With HSE, we obtain for Sc4O5 (I4/m) a calculated band gap of 0.00 eV. With PET-OMat-S (machine-learned potential), we obtain for tetragonal YNbSi (P4/nmm, #129) a formation energy of -0.65 eV per atom. Calculations on Bi replacing Al (site 2 of 2) in D022 TiAl3 (substituted fraction x = 1/27) with PET-MAD-S 1.6 (machine-learned potential) yield a substitution energy of 1.60 eV. With HSE, we obtain for a (110) thin film of Sr2Au2Bi (ca. 14 Å thick, in the ordered crystal's own setting, outermost Sr sites occupied by Ca) a calculated band gap of 0.00 eV. With r²SCAN, we obtain for a (010)-oriented surface of orthorhombic PtAg (Pmmn, #59) (film thickness 9.4 Å) (remark: doubtful: the cells may differ in a second way, such as a distortion that only some of them made, so their differences needn't come from the stated change) a density of states within about 0.2 eV of the Fermi level of 0.557 states/eV per atom. Calculations on Ni replacing Ge (6-fold site) in titanite-type CaGe2O5 (C2/c, #15) (substituted fraction x = 1/8) with HSE yield a calculated widest gap near the Fermi level of 2.437 eV and a calculated gap between filled and empty levels of 2.437 eV. Calculations on a (001) thin film of Sr2TcO4 (slab thickness of about 13 Å) with TM yield a density of states within about 0.2 eV of the Fermi level of 0.338 states/eV per atom. Calculations on a (001)-oriented surface of orthorhombic ordered LaHf0.5Zr0.5Pt (Ibam, #72) (film thickness 9.3 Å) with r2SCAN+SOC yield a density of states within about 0.2 eV of the Fermi level of 1.068 states/eV per atom. With GGA-PBEsol, we obtain for orthorhombic Ti6O (Cmmm, #65) a volume of 14.5 Å³ per atom. Measurements on Ti6O (P-31m) find a volume of 15.43 Å³/atom (diffraction). Calculations on a neutral Ba vacancy (site 1 of 2) in 4H-BaCrO3 (P63/mmc) (40-atom cell) with GGA-PBEsol (remark: not the ground state) yield a mean outward shift of the defect site's first shell of neighbours of 0.023 Å and a largest shift of a host atom of 0.126 Å. Calculations on Li substituting for Zn (site 1 of 4) in IrCuZn6 (Pmm2) (1 in 24) with r2SCAN+SOC yield a density of states within about 0.4 eV of the Fermi level of 0.292 states/eV per atom. With optB88-vdW, we obtain for Sc replacing Ag in orthorhombic Ag2O3 (Fdd2, #43) (substituted fraction x = 1/12) (remark: doubtful: it includes the strain energy of another functional's geometry) a substitution energy of -8.89 eV. Calculations on a (010) thin film of Mn2Ag2AlS6 (ca. 10 Å thick, in the ordered crystal's own setting, outermost S sites occupied by Se) with HSE (remark: doubtful: the cells may be in different spin or electronic states, so their differences needn't come from the stated change) yield an electron affinity of 5.61 eV. With r²SCAN, we obtain for Cd substituting for Ag (site 3 of 3) in Ag3Cu (P4/nmm) (1 in 24) a substitution energy of -0.22 eV. With r²SCAN, we obtain for a (10-10)-oriented surface of hexagonal CaCu2Al (P63/mmc, #194) (film thickness 3.6 Å) a mean distance to the nearest neighbour of 2.538 Å, a distance between the film's outermost nuclei of 3.015 Å and a shortest distance between two atoms of 2.476 Å. With HSE, we obtain for a (010)-oriented surface of monoclinic Ga3AlBAs5 (Cm, #8) (film thickness 3.9 Å) a calculated band gap of 2.26 eV. With HSE12s, we obtain for monoclinic TaNbO5 (P2/m, #10) a calculated widest gap near the Fermi level of 3.462 eV and a calculated gap between filled and empty levels of 3.462 eV. With BEEF-vdW, we obtain for ScCuSe2 (C2/m) a calculated band gap of 0.79 eV. With RS-DDH, we obtain for N replacing O (site 6 of 7) in monoclinic Zn2SeMoO7 (P21, #4) (substituted fraction x = 1/28) (remark: doubtful) a calculated widest gap near the Fermi level of 3.417 eV. Calculations on hexagonal Hf3Ti3GeSi2 (P-62m, #189) with PET-MAD-S 1.6 (machine-learned potential) yield a bulk modulus of 124 GPa. Calculations on tetragonal Ag2Cu3 (P4/nmm, #129) with PET-OMAD-S (machine-learned potential) yield a shear modulus (Hill average) of 37.65 GPa, a Young's modulus (Hill average) of 103.3 GPa, an elastic constant C11 of 165.5 GPa, an elastic constant C12 of 106.7 GPa, an elastic constant C13 of 128.7 GPa and an elastic constant C33 of 147.8 GPa. With r²SCAN, we obtain for Ti12NiAl3 (P4/mmm) a density of states within about 0.4 eV of the Fermi level of 1.171 states/eV per atom. Calculations on a (11-20)-oriented surface of trigonal ordered In0.5Al0.5P0.5Sb0.5 (P3m1, #156) (film thickness 6.4 Å) with HSE06@PBE yield an electron affinity of 4.11 eV. With PBEsol+D3(BJ), we obtain for a (010)-oriented surface of orthorhombic BaTeI (Immm, #71) (film thickness 16.2 Å) an ionization potential of 4.78 eV.